- Ti5As3 (P63/mcm): r2SCAN V/N 15.9 Å³/atom
- Co8H (R-3m): r2SCAN V/N 9.9 Å³/atom
- HInLi2O8P2 (P2_1): r2SCAN shear modulus 47 GPa, E 121 GPa
- Nb3O8V (Cm): r2SCAN E_form -2.76 eV/atom
- cubic perovskite BaNbO3 (Pm-3m), (211) surface plane: r2SCAN γ_surf 1.49 J/m2
- AlC4Ti8 (I4/m), (110) surface plane: r2SCAN WF 3.39 eV
- defect chalcopyrite CdGa2Se4 (I-4): HSE06 calculated electronic band gap 2.40 eV [experiment: band gap = 2.43 eV]
- Co7Hf2 (Fmmm), (101) surface plane: r2SCAN WF 4.18 eV